Q: What does r²SCAN give for germanium(IV) nitride in P-43m, no. 215 (temperature: 300)?
A: The lattice contribution to the thermal conductivity at 300 K, maximized over direction (Boltzmann equation, r2SCAN functional) is 103.34 W/(m K), the direction-averaged phonon thermal conductivity of the isotopically pure crystal at 300 K from the Boltzmann transport equation with r2SCAN is 124.71 W/(m K), the Γ_4ph/Γ_total of heat-carrying phonons at 300 K (r2SCAN, BTE) is 1.7 %, the r2SCAN BTE mean free path Λ50 at 50% thermal conductivity accumulation at 300 K is 217.8 nm, the a-axis lattice thermal conductivity at 300 K (r2SCAN, phonon BTE) is 103.34 W/(m K) and the κL along b at 300 K (r2SCAN, phonon BTE) is 103.34 W/(m K).

Task: estimate the r2SCAN+rVV10 result for CdSb2 in Pna2_1, no. 33.
Answer: lattice contribution to the thermal conductivity at 300 K, maximized over direction (Boltzmann equation, r2SCAN functional) 3.19 W/(m K)

Q: What does r²SCAN give for magnesium orthogermanate in I-42d, no. 122 (temperature: 300)?
A: The lattice contribution to the thermal conductivity at 300 K, maximized over direction (Boltzmann equation, r2SCAN functional) is 14.88 W/(m K), the direction-averaged phonon thermal conductivity of the isotopically pure crystal at 300 K from the Boltzmann transport equation with r2SCAN is 14.98 W/(m K), the Γ_4ph/Γ_total of heat-carrying phonons at 300 K (r2SCAN, BTE) is 4.0 %, the r2SCAN BTE mean free path Λ50 at 50% thermal conductivity accumulation at 300 K is 32.1 nm, the a-axis lattice thermal conductivity at 300 K (r2SCAN, phonon BTE) is 14.53 W/(m K) and the κL along b at 300 K (r2SCAN, phonon BTE) is 14.53 W/(m K).

Q: What does r²SCAN give for stannite Ag2ZnSiSe4 in I-42m (temperature: 300)?
A: The lattice contribution to the thermal conductivity at 300 K, maximized over direction (Boltzmann equation, r2SCAN functional) is 0.94 W/(m K), the direction-averaged phonon thermal conductivity of the isotopically pure crystal at 300 K from the Boltzmann transport equation with r2SCAN is 0.84 W/(m K), the Γ_4ph/Γ_total of heat-carrying phonons at 300 K (r2SCAN, BTE) is 25.1 %, the r2SCAN BTE mean free path Λ50 at 50% thermal conductivity accumulation at 300 K is 5.3 nm, the a-axis lattice thermal conductivity at 300 K (r2SCAN, phonon BTE) is 0.94 W/(m K) and the κL along b at 300 K (r2SCAN, phonon BTE) is 0.94 W/(m K).

Q: What does r2SCAN+rVV10 give for MgBeSe2 in Pna2_1, no. 33 (temperature: 300)?
A: The lattice contribution to the thermal conductivity at 300 K, maximized over direction (Boltzmann equation, r2SCAN functional) is 15.24 W/(m K), the direction-averaged phonon thermal conductivity of the isotopically pure crystal at 300 K from the Boltzmann transport equation with r2SCAN is 15.88 W/(m K), the Γ_4ph/Γ_total of heat-carrying phonons at 300 K (r2SCAN, BTE) is 8.1 %, the r2SCAN BTE mean free path Λ50 at 50% thermal conductivity accumulation at 300 K is 127.2 nm, the a-axis lattice thermal conductivity at 300 K (r2SCAN, phonon BTE) is 14.06 W/(m K) and the κL along b at 300 K (r2SCAN, phonon BTE) is 15.24 W/(m K).

Q: What does r²SCAN give for Ag3Sn5P6 in I-43m, no. 217 (temperature: 300)?
A: The lattice contribution to the thermal conductivity at 300 K, maximized over direction (Boltzmann equation, r2SCAN functional) is 0.58 W/(m K), the direction-averaged phonon thermal conductivity of the isotopically pure crystal at 300 K from the Boltzmann transport equation with r2SCAN is 0.58 W/(m K), the Γ_4ph/Γ_total of heat-carrying phonons at 300 K (r2SCAN, BTE) is 36.0 %, the r2SCAN BTE mean free path Λ50 at 50% thermal conductivity accumulation at 300 K is 3.7 nm, the a-axis lattice thermal conductivity at 300 K (r2SCAN, phonon BTE) is 0.58 W/(m K) and the κL along b at 300 K (r2SCAN, phonon BTE) is 0.58 W/(m K).

Task: estimate the r²SCAN result for 4H-carborundum.
Answer: lattice contribution to the thermal conductivity at 300 K, maximized over direction (Boltzmann equation, r2SCAN functional) 429.51 W/(m K)

Task: estimate the r²SCAN result for NaCoGe2O6 in P-31m, no. 162 (temperature: 300).
Answer: lattice contribution to the thermal conductivity at 300 K, maximized over direction (Boltzmann equation, r2SCAN functional) 22.04 W/(m K), direction-averaged phonon thermal conductivity of the isotopically pure crystal at 300 K from the Boltzmann transport equation with r2SCAN 15.64 W/(m K), Γ_4ph/Γ_total of heat-carrying phonons at 300 K (r2SCAN, BTE) 11.1 %, r2SCAN BTE mean free path Λ50 at 50% thermal conductivity accumulation at 300 K 36.8 nm, a-axis lattice thermal conductivity at 300 K (r2SCAN, phonon BTE) 22.04 W/(m K) and κL along b at 300 K (r2SCAN, phonon BTE) 22.04 W/(m K)

Q: What does r²SCAN give for MgAlSiP3 in C2221 (temperature: 300)?
A: The lattice contribution to the thermal conductivity at 300 K, maximized over direction (Boltzmann equation, r2SCAN functional) is 37.75 W/(m K), the direction-averaged phonon thermal conductivity of the isotopically pure crystal at 300 K from the Boltzmann transport equation with r2SCAN is 34.06 W/(m K), the Γ_4ph/Γ_total of heat-carrying phonons at 300 K (r2SCAN, BTE) is 6.2 %, the r2SCAN BTE mean free path Λ50 at 50% thermal conductivity accumulation at 300 K is 233.5 nm, the a-axis lattice thermal conductivity at 300 K (r2SCAN, phonon BTE) is 28.62 W/(m K) and the κL along b at 300 K (r2SCAN, phonon BTE) is 33.71 W/(m K).

Q: What does r²SCAN give for ThAsH in P6_3/mmc, no. 194 (temperature: 300)?
A: The lattice contribution to the thermal conductivity at 300 K, maximized over direction (Boltzmann equation, r2SCAN functional) is 22.33 W/(m K), the direction-averaged phonon thermal conductivity of the isotopically pure crystal at 300 K from the Boltzmann transport equation with r2SCAN is 20.99 W/(m K), the Γ_4ph/Γ_total of heat-carrying phonons at 300 K (r2SCAN, BTE) is 8.6 %, the r2SCAN BTE mean free path Λ50 at 50% thermal conductivity accumulation at 300 K is 70.1 nm, the a-axis lattice thermal conductivity at 300 K (r2SCAN, phonon BTE) is 22.33 W/(m K) and the κL along b at 300 K (r2SCAN, phonon BTE) is 22.33 W/(m K).

Q: What does r2SCAN+rVV10 give for TlBiTeSe in R3m (temperature: 300)?
A: The lattice contribution to the thermal conductivity at 300 K, maximized over direction (Boltzmann equation, r2SCAN functional) is 1.10 W/(m K), the direction-averaged phonon thermal conductivity of the isotopically pure crystal at 300 K from the Boltzmann transport equation with r2SCAN is 1.01 W/(m K), the Γ_4ph/Γ_total of heat-carrying phonons at 300 K (r2SCAN, BTE) is 14.0 %, the r2SCAN BTE mean free path Λ50 at 50% thermal conductivity accumulation at 300 K is 10.3 nm, the a-axis lattice thermal conductivity at 300 K (r2SCAN, phonon BTE) is 1.10 W/(m K) and the κL along b at 300 K (r2SCAN, phonon BTE) is 1.10 W/(m K).

Q: What does r²SCAN give for CuBe18BSe20 in P-42m, no. 111 (temperature: 300)?
A: The lattice contribution to the thermal conductivity at 300 K, maximized over direction (Boltzmann equation, r2SCAN functional) is 43.66 W/(m K), the direction-averaged phonon thermal conductivity of the isotopically pure crystal at 300 K from the Boltzmann transport equation with r2SCAN is 51.10 W/(m K), the Γ_4ph/Γ_total of heat-carrying phonons at 300 K (r2SCAN, BTE) is 5.0 %, the r2SCAN BTE mean free path Λ50 at 50% thermal conductivity accumulation at 300 K is 210.9 nm, the a-axis lattice thermal conductivity at 300 K (r2SCAN, phonon BTE) is 43.66 W/(m K) and the κL along b at 300 K (r2SCAN, phonon BTE) is 43.66 W/(m K).

Task: estimate the r²SCAN result for Cu2ZnSnSe2S2 in Fmm2, no. 42.
Answer: lattice contribution to the thermal conductivity at 300 K, maximized over direction (Boltzmann equation, r2SCAN functional) 8.19 W/(m K)

Q: What does r2SCAN+rVV10 give for K8Ag4InAl3As8 in P222, no. 16 (temperature: 300)?
A: The lattice contribution to the thermal conductivity at 300 K, maximized over direction (Boltzmann equation, r2SCAN functional) is 1.05 W/(m K), the direction-averaged phonon thermal conductivity of the isotopically pure crystal at 300 K from the Boltzmann transport equation with r2SCAN is 0.79 W/(m K), the Γ_4ph/Γ_total of heat-carrying phonons at 300 K (r2SCAN, BTE) is 12.0 %, the r2SCAN BTE mean free path Λ50 at 50% thermal conductivity accumulation at 300 K is 22.4 nm, the a-axis lattice thermal conductivity at 300 K (r2SCAN, phonon BTE) is 0.74 W/(m K) and the κL along b at 300 K (r2SCAN, phonon BTE) is 0.57 W/(m K).

Q: What does r2SCAN+rVV10 give for CaCd2Sb2 in P-3m1 (temperature: 300)?
A: The lattice contribution to the thermal conductivity at 300 K, maximized over direction (Boltzmann equation, r2SCAN functional) is 2.39 W/(m K), the direction-averaged phonon thermal conductivity of the isotopically pure crystal at 300 K from the Boltzmann transport equation with r2SCAN is 2.21 W/(m K), the Γ_4ph/Γ_total of heat-carrying phonons at 300 K (r2SCAN, BTE) is 15.4 %, the r2SCAN BTE mean free path Λ50 at 50% thermal conductivity accumulation at 300 K is 40.0 nm, the a-axis lattice thermal conductivity at 300 K (r2SCAN, phonon BTE) is 2.39 W/(m K) and the κL along b at 300 K (r2SCAN, phonon BTE) is 2.39 W/(m K).
As measured, it has a thermal conductivity of 1.06 W/(m K) (295 K, less the electrons' part, measured total less a negligible Wiedemann-Franz part).

Task: estimate the r²SCAN result for ZrSnO4 in Pca2_1, no. 29.
Answer: lattice contribution to the thermal conductivity at 300 K, maximized over direction (Boltzmann equation, r2SCAN functional) 10.25 W/(m K)

Task: estimate the r²SCAN result for BeGa2O4 in I-42d, no. 122 (temperature: 300).
Answer: lattice contribution to the thermal conductivity at 300 K, maximized over direction (Boltzmann equation, r2SCAN functional) 26.37 W/(m K), direction-averaged phonon thermal conductivity of the isotopically pure crystal at 300 K from the Boltzmann transport equation with r2SCAN 25.40 W/(m K), Γ_4ph/Γ_total of heat-carrying phonons at 300 K (r2SCAN, BTE) 3.2 %, r2SCAN BTE mean free path Λ50 at 50% thermal conductivity accumulation at 300 K 93.8 nm, a-axis lattice thermal conductivity at 300 K (r2SCAN, phonon BTE) 24.23 W/(m K) and κL along b at 300 K (r2SCAN, phonon BTE) 24.23 W/(m K)

Q: What does r2SCAN+rVV10 give for Rb2MgSnTe4 in I-42m, no. 121 (temperature: 300)?
A: The lattice contribution to the thermal conductivity at 300 K, maximized over direction (Boltzmann equation, r2SCAN functional) is 1.81 W/(m K), the direction-averaged phonon thermal conductivity of the isotopically pure crystal at 300 K from the Boltzmann transport equation with r2SCAN is 1.24 W/(m K), the Γ_4ph/Γ_total of heat-carrying phonons at 300 K (r2SCAN, BTE) is 12.0 %, the r2SCAN BTE mean free path Λ50 at 50% thermal conductivity accumulation at 300 K is 14.4 nm, the a-axis lattice thermal conductivity at 300 K (r2SCAN, phonon BTE) is 0.91 W/(m K) and the κL along b at 300 K (r2SCAN, phonon BTE) is 0.91 W/(m K).

Task: estimate the r²SCAN result for DyTa3S6 in P6_322, no. 182 (temperature: 300).
Answer: lattice contribution to the thermal conductivity at 300 K, maximized over direction (Boltzmann equation, r2SCAN functional) 14.14 W/(m K), direction-averaged phonon thermal conductivity of the isotopically pure crystal at 300 K from the Boltzmann transport equation with r2SCAN 11.48 W/(m K), Γ_4ph/Γ_total of heat-carrying phonons at 300 K (r2SCAN, BTE) 6.6 %, r2SCAN BTE mean free path Λ50 at 50% thermal conductivity accumulation at 300 K 78.1 nm, a-axis lattice thermal conductivity at 300 K (r2SCAN, phonon BTE) 14.14 W/(m K) and κL along b at 300 K (r2SCAN, phonon BTE) 14.14 W/(m K)

Q: What does r²SCAN give for GaAlN2 in Pna21?
A: The lattice contribution to the thermal conductivity at 300 K, maximized over direction (Boltzmann equation, r2SCAN functional) is 109.90 W/(m K).

Q: What does r2SCAN+rVV10 give for Sc3S4 in I4/mmm, no. 139 (temperature: 300) (remark: without scattering by electrons; metallic, and in good metals electrons carry most of the heat; the lattice part leaves out scattering by electrons, so may be too high)?
A: The lattice contribution to the thermal conductivity at 300 K, maximized over direction (Boltzmann equation, r2SCAN functional) is 17.52 W/(m K), the direction-averaged phonon thermal conductivity of the isotopically pure crystal at 300 K from the Boltzmann transport equation with r2SCAN is 16.57 W/(m K), the a-axis lattice thermal conductivity at 300 K (r2SCAN, phonon BTE) is 17.52 W/(m K), the κL along b at 300 K (r2SCAN, phonon BTE) is 17.52 W/(m K) and the κL,c(300 K) from DFT (r2SCAN) + phonon BTE is 14.26 W/(m K).

Q: What does r²SCAN give for orthorhombic zinc silicon nitride (temperature: 300)?
A: The lattice contribution to the thermal conductivity at 300 K, maximized over direction (Boltzmann equation, r2SCAN functional) is 59.60 W/(m K), the direction-averaged phonon thermal conductivity of the isotopically pure crystal at 300 K from the Boltzmann transport equation with r2SCAN is 57.40 W/(m K), the Γ_4ph/Γ_total of heat-carrying phonons at 300 K (r2SCAN, BTE) is 3.8 %, the r2SCAN BTE mean free path Λ50 at 50% thermal conductivity accumulation at 300 K is 733.4 nm, the a-axis lattice thermal conductivity at 300 K (r2SCAN, phonon BTE) is 51.09 W/(m K) and the κL along b at 300 K (r2SCAN, phonon BTE) is 55.83 W/(m K).

Task: estimate the r²SCAN result for ZnGa2GeN4 in I-42m, no. 121 (temperature: 300, grain: 20).
Answer: lattice contribution to the thermal conductivity at 300 K, maximized over direction (Boltzmann equation, r2SCAN functional) 91.90 W/(m K), direction-averaged phonon thermal conductivity of the isotopically pure crystal at 300 K from the Boltzmann transport equation with r2SCAN 98.09 W/(m K), Γ_4ph/Γ_total of heat-carrying phonons at 300 K (r2SCAN, BTE) 3.4 %, r2SCAN BTE mean free path Λ50 at 50% thermal conductivity accumulation at 300 K 352.8 nm, a-axis lattice thermal conductivity at 300 K (r2SCAN, phonon BTE) 86.96 W/(m K) and κL along b at 300 K (r2SCAN, phonon BTE) 86.96 W/(m K)

Task: estimate the r²SCAN result for 4H-Ge in P63/mmc.
Answer: lattice contribution to the thermal conductivity at 300 K, maximized over direction (Boltzmann equation, r2SCAN functional) 46.42 W/(m K)